Calculated properties

At the r2SCAN level, Rb2AsI5 [#107] (remark: without LO-TO splitting) shows a highest Γ-point phonon frequency of 232 cm^-1.
According to OFR2, Mg5ZnO6 [#155] (-1% equibiaxial strain in (0001)) has a strain energy per atom of 2.011 meV/atom and a half-trace of the in-plane stress tensor (compression negative) of -2.840 GPa.
According to r2SCAN, Cu3Sn [#194] (-1.5% equibiaxial strain in (11-20)) (remark: doubtful) has a strain energy per atom of 3.013 meV/atom.
Measurements on unstrained Sn2S3 (Pnma) find a volume of 23.28 Å³/atom (diffraction). At the rVV10 level, ottemannite Sn2S3 [#62] (-0.5% equibiaxial strain in (001)) shows a volume of 24.4 A^3/atom.
At the MACE-MPA-0 (machine-learned potential) level, Ba5TeSe4 [#71] shows a polycrystalline shear modulus in the Voigt-Reuss-Hill approximation of 21.94 GPa, a modulus of elasticity (Hill average) of 54.89 GPa, a Poisson's ratio (Voigt–Reuss–Hill average) of 0.251, a speed of sound (longitudinal, polycrystalline) of 3.679 km s⁻¹, a v_t (polycrystal) of 2.121 km s⁻¹ and a θ_D^el of 207.7 K.
According to r2SCAN, SrLaO4 [#8] (+0.75% equibiaxial strain in (100)) has an ε_zz (z normal to the (100) plane) of -0.783 %.
At the PBEsol level, MgLaNO [Pmc21] (remark: doubtful) shows a direction-averaged optical dielectric constant of 5.776 and a zero-frequency electronic refractive index (directional average) of 2.403.
At the PBEsol level, In2GaP2As [#5] shows a highest phonon frequency at q = 0 for the cell used in the calculation of 342.2 cm^-1, a ΔH_mix relative to Ga3P2As (C222) and In3P2As (C222) of 10.94 meV/atom and a hole effective mass (harmonic mean over directions) of 0.099 m₀.
According to MACE-MPA-0 (machine-learned potential), HfPt5 [#65] (remark: without LO-TO splitting) has a highest Γ-point phonon frequency of 163 cm^-1.
According to r2SCAN, CrCuTe4 [P2/m] has a lowest Γ-point phonon frequency excluding acoustic modes (imaginary reported as negative) of 50.60 cm^-1.
According to HSE06, SrCuAs [#194] has a computed band gap of 0.68 eV.
At the MS-B86bl level, YAl2 [P6/mmm] shows a volume of 21.3 A^3/atom.
According to PBEsol, MoSi2C3 [#186] has a bulk modulus B_0 of 225 GPa.
According to PET-MAD-S 1.6 (machine-learned potential), Cu3BiS4 [#121] has a volume of 20.2 A^3/atom.
According to HSE06, Co2Sn3 [#164] (keeping the Co2In3 lattice) has a computed band gap of 0.00 eV.
According to HSE06, BaAl2O4 [#182] (uniaxial strain ε = -1.5% along [1-100]) (remark: without LO-TO splitting) has a highest Γ-point phonon frequency of 971 cm^-1.
According to rMS-RPBEl, TiSiO4 [#30] has an effective mass of electrons of 2.33 m₀.
At the r2SCAN level, LaNiSiN [#129] shows a DOS near E_F (about ±0.2 eV) of 0.464 states/eV per atom.
According to PBEsol, Ba2MgH6 [#164] has a volume of 13.5 A^3/atom.
At the rVV10 level, NbMo3Se2Te6 [P3m1] shows a magnetic moment per atom of 0.04 μB/atom.
At the PET-OMat-S (machine-learned potential) level, CaMgGe [#129] (remark: without LO-TO splitting) shows a highest Γ-point phonon frequency of 270 cm^-1.
At the HSE06 level, V6Mo3MnCr2 [#65] (uniaxial strain ε = +2.4% along [010]) shows a DOS near E_F (about ±0.4 eV) of 0.581 states/eV per atom.
At the PET-OMAD-S (machine-learned potential) level, TaCu3 [P4/mmm] shows a volume of 13.0 A^3/atom.
According to PBEsol, Ba2Zn2OSe2F2 [I4/mmm] has a lowest Γ-point phonon frequency excluding acoustic modes (imaginary reported as negative) of 42.35 cm^-1.